Simulation summary

At the r2SCAN with HSE06 band edges level, Ti5Si3 on ZnSe(001) (remark: this method failed a lab check: a barrier's change between two contacts on one III–V crystal; this method failed a lab check: a barrier's change between two nitrides or other such compounds on Si or Ge) shows an n-type barrier height of 1.05 eV and a p-type barrier height of 1.24 eV.
At the r2SCAN with HSE06 band edges level, HfO2 covered by crystalline Cu, interfacial oxygen 4.5 nm⁻² (remark: a learned potential made the glass; doubtful) shows a p-type barrier height of 2.368 eV.
According to r2SCAN+rVV10 with HSE06 band edges, CaBr2(010) deposited on ScPdSb(110) has an E_v(CaBr2) - E_v(ScPdSb) of -4.13 eV and an E_c(CaBr2) - E_c(ScPdSb) of 1.35 eV.
In the lab, SnSe2 (P-3m1) shows an electronic permittivity of 10.7 (in the basal plane). At the r2SCAN level, SnSe2 (P-3m1, #164) (remark: a coarse k-mesh leaves it low) shows an electronic contribution to the dielectric constant of 9.8.
At the r2SCAN level, Al2O3 covered by largely disordered Al, interfacial oxygen 7 nm⁻² (remark: a learned potential made the glass) shows a vacuum work function of the separated metal slab of 4.418 eV.
At the r2SCAN level, the ScZn/ZnO(10-10) interface shows an interface energy E_int of -3.47 J/m2.
At the r2SCAN level, HfO2 covered by crystalline TaZn, interfacial oxygen 7 nm⁻² (remark: a learned potential made the glass; this method failed its lab check) shows an effective work function of the metal on the dielectric of 4.054 eV.
At the r2SCAN+rVV10 with HSE06 band edges level, SrMg2Sb2(0001) deposited on TiS2(0001) shows an E_v(SrMg2Sb2) - E_v(TiS2) of 0.44 eV and an E_c(SrMg2Sb2) - E_c(TiS2) of 1.12 eV.
According to r2SCAN+rVV10 with HSE06 band edges, Sb2Te(0001) deposited on Cs2PbCl6(111) (remark: this method failed a lab check: a barrier's change between two metals on one substrate) has an n-type barrier height of 0.38 eV and a p-type barrier height of 2.04 eV.
According to r2SCAN, interfacial Pt_Ni in NiSi(212)/Si(001) (sheet concentration of 1.69×10¹⁴ atoms/cm²) (remark: the contact is strongly strained; an idealized interface; this method failed its lab check) has a substitutional impurity energy in the bulk of the silicon, referenced to the principal interfacial site of 1.90 eV, a site energy when replacing nickel in the second atomic layer of NiSi, with the main interface site taken as zero of 0.00 eV, a relative energy (substituting for Ni in atomic layer 3 of NiSi, vs. main interface site) of 0.11 eV and a ΔE (substituting for Ni in bulk NiSi, relative to the main interface site) of 0.23 eV.
Measurements on the interface of GaAs with CuBr find a valence band offset of 0.85 eV (GaAs's edge is the higher, photoemission) and a conduction band offset of 0.74 eV (CuBr's edge is the higher, photoemission). According to r2SCAN+rVV10, CuBr(110) deposited on GaAs(110) (remark: not checked against measurements) has an E_v(CuBr) - E_v(GaAs) of 0.20 eV and an E_c(CuBr) - E_c(GaAs) of 0.15 eV.
According to r2SCAN with HSE06 band edges, ZrO2 covered by largely disordered Cu3Hf, interfacial oxygen 4.5 nm⁻² (remark: a learned potential made the glass; doubtful) has a p-type barrier height of 4.167 eV.
At the r2SCAN with HSE06 band edges level, InMn on amorphous Al2O3 (remark: a learned potential made the glass; doubtful) shows a p-type barrier height of 4.266 eV.
According to dielectric-dependent PBE0, a Be0.5Hf0.5O1.29N0.14/4H-SiC gate stack (remark: a learned potential made the glass) has a calculated band-gap energy of the gate insulator of 5.746 eV.
As measured, Pd on GaAs has a Schottky barrier for electrons of 0.88 eV (single crystal, (110) face, n-type, clean surface, C/V) and a Schottky barrier for holes of 0.49 eV (single crystal, (100) face, 300 K, p-type, chemically etched surface, I-V). According to r2SCAN with HSE06 band edges, the Pd/GaAs(110) interface (remark: this method failed a lab check: a barrier's change between two contacts on one III–V crystal; this method failed a lab check: a barrier's change between two nitrides or other such compounds on Si or Ge) has an n-type barrier height of 0.71 eV and a p-type barrier height of 0.52 eV.
At the r2SCAN with HSE06 band edges level, Cu on InGaP2(110) (remark: this method failed a lab check: a barrier's change between two contacts on one III–V crystal; this method failed a lab check: a barrier's change between two nitrides or other such compounds on Si or Ge) shows an n-type barrier height of 0.84 eV and a p-type barrier height of 0.90 eV.